First-principles data

CsCuSe [Cmcm], +1.2% uniaxial strain along [100]; r2SCAN meta-GGA (remark: without LO-TO splitting); highest zone-center phonon 332 cm-1
Al5Rh3 [Fmm2, No. 42]; DFT (PBEsol); formation energy -0.68 eV/atom
B19 IrMo; DFT (PBEsol); volume 14.5 Å³/atom [experiment: volume 14.64 Å³/atom (diffraction)]
ZnNiLa2B [P4/mmm, No. 123]; optB86b-vdW; volume 22.1 Å³/atom
WAlGaO6 [P-31c, No. 163]; DFT-LDA; mean electronic relative permittivity 5.278; long-wavelength refractive index (mean over directions) 2.297; birefringence (extraordinary less ordinary index) -0.148
AgYS2 [P3m1, No. 156]; CAM-B3LYP; calculated smallest direct gap 6.138 eV
B20 CoSi [P213], +1.5% uniaxial strain along [111]; vdW-DF2; energy relative to the unstrained cell 1.836 meV/atom; uniaxial stress, positive in tension 3.402 GPa
CaZn3 [Pm-3m]; r2SCAN meta-GGA; density of states within about 0.2 eV of the Fermi level 0.499 states/eV per atom; mean Fermi velocity 8.272 10⁵ m/s; Drude plasma energy (mean over directions) 7.827 eV; resistivity times mean free path, ρλ (mean over directions) 8.059 10⁻¹⁶ Ω m²
FeNb5 [P4/mmm, No. 123]; MACE-MPA-0 (machine-learned potential); shear modulus (Hill average) 27.37 GPa; Young's modulus (Hill average) 78.27 GPa; elastic constant C11 268.5 GPa; elastic constant C12 147.0 GPa; elastic constant C13 136.8 GPa; elastic constant C33 298.2 GPa
SnVS3Se [P3m1, No. 156], keeping the VPtS3Se lattice; r2SCAN+D3(BJ); lowest optical phonon at the zone centre (negative if imaginary) 45.23 cm⁻¹
CoNiGe2Si2 [R-3m]; r2SCAN meta-GGA; density of states within about 0.2 eV of the Fermi level 0.180 states/eV per atom; Drude plasma energy (mean over directions) 5.276 eV; Drude plasma energy (in the basal plane) 5.401 eV; Drude plasma energy (along c) 5.015 eV; resistivity times mean free path, ρλ (mean over directions) 16.75 10⁻¹⁶ Ω m²; resistivity times mean free path, ρλ (in the basal plane) 15.94 10⁻¹⁶ Ω m²
Ba2CN2I2 [C2/m, No. 12]; GLLB-SC; calculated band gap 6.42 eV
Cd3TeS2 [C2]; r2SCAN meta-GGA; volume 25.0 Å³/atom
MoNbZr2C3 [R3m, No. 160]; LDA (VWN); density of states within about 0.2 eV of the Fermi level 0.502 states/eV per atom
AlRu2Sc2 [Immm, No. 71], ε_biax = +1.6% in the (001) plane; PET-OMat-S (machine-learned potential); energy relative to the unstrained cell 6.970 meV/atom; mean in-plane stress, positive in tension 3.798 GPa
FeS [P4/nmm, No. 129]; r2SCAN meta-GGA; density of states within about 0.2 eV of the Fermi level 0.449 states/eV per atom; mean Fermi velocity 3.546 10⁵ m/s
NiLa [R-3m, No. 166]; PET-OMat-S (machine-learned potential); formation energy -0.28 eV/atom [experiment: NiLa (Cmcm): formation enthalpy -49.6 kJ/mol (298 K, high temperature calorimetry)]
HfVTi2N4 [Cmmm]; TM; calculated band gap 0.00 eV
Pt3TeS3Se2 [Cm, No. 8]; rVV10; formation energy -0.38 eV/atom
AlIn3P3As [Pmm2, No. 25]; DFT (PBEsol); calculated smallest direct gap 0.773 eV
AlScGa [P63/mmc]; N12; density of states within about 0.2 eV of the Fermi level 0.783 states/eV per atom
Bi4Ir4Se3S [R3, No. 146]; r2SCAN meta-GGA; formation energy -0.32 eV/atom
AuPd3 [I4/mmm, No. 139]; r2SCAN meta-GGA; volume 15.6 Å³/atom
BaSr2Mg6N6 [P-31m]; vdW-DF-cx (remark: doubtful: it includes the strain energy of another functional's geometry); energy of mixing from SrMg2N2 and BaMg2N2 in the P-3m1 structure 11.02 meV/atom
Cd3SrS4 [P4/mmm, No. 123]; PET-OMAD-S (machine-learned potential); formation energy -0.91 eV/atom
WNb [Cmmm, No. 65], at 2.5 GPa; HSE06 hybrid DFT; volume 16.4 Å³/atom
Sb3O4Br [P4/mmm]; HSE06 hybrid DFT; onset of strong absorption (10 per μm) 3.374 eV; reflectance at 589 nm 19.75 %; refractive index at 589 nm 2.600; extinction coefficient at 589 nm 0.000; refractive index at 193 nm 2.479; extinction coefficient at 193 nm 1.632
Cs3Li3Bi2 [R-3m]; evGW@r2SCAN; calculated band gap 1.82 eV
AgCoSc2 [P4/mmm, No. 123]; r2SCAN meta-GGA; formation energy -0.34 eV/atom
SnMgCuAgTe4 [I-4, No. 82], -1% strain applied along the [001] axis; B3PW91; calculated band gap 1.14 eV
MoK2O2S2 [C2/c, No. 15]; SevenNet-l3i5 (machine-learned potential) (remark: without LO-TO splitting); highest zone-center phonon 828 cm-1
NbYGe [P4/nmm, No. 129]; HISS; density of states within about 0.2 eV of the Fermi level 0.867 states/eV per atom